formula, space group, functional, remark, result, expt.
rhombohedral B4C, -, revPBE+D3, -, static dielectric constant ε0 9.3, static permittivity 10 (rhombohedral)
anatase (TiO2), -, r2SCAN+D3, the highest polar mode's, TO phonon frequency at Γ 434 cm⁻¹, -
corundum-type V2O3, R-3c, "BEEF-vdW, with its ensemble's spread", -, ΔEf -2.28 eV per atom, "formation enthalpy -1230 kJ/mol, or -2.55 eV/atom (298 K)"
marcasite-type FeSe2, Pnnm, r2SCANh, -, ΔEf -0.24 eV per atom, "formation enthalpy -108.7 kJ/mol, or -0.3755 eV/atom (powder, 298.15 K, assessed thermochemical data)"
Cs2AgF4, Cmce, MS2, -, lattice parameter along the a axis 14.242 Å; b 6.498 Å; lattice parameter c 6.495 Å, -
rock-salt LaS, Fm-3m, B3LYP, without LO-TO splitting, highest optical phonon frequency at Γ 246 cm⁻¹, -
CrOCl, Pmmn, PBE0, -, elastic stiffness coefficient c33 2.5 GPa; elastic stiffness coefficient c44 0.7 GPa; elastic stiffness coefficient c66 57.4 GPa, -
K2CuIn3Se6, C2/c, LAK, -, calculated bandgap energy 1.19 eV, -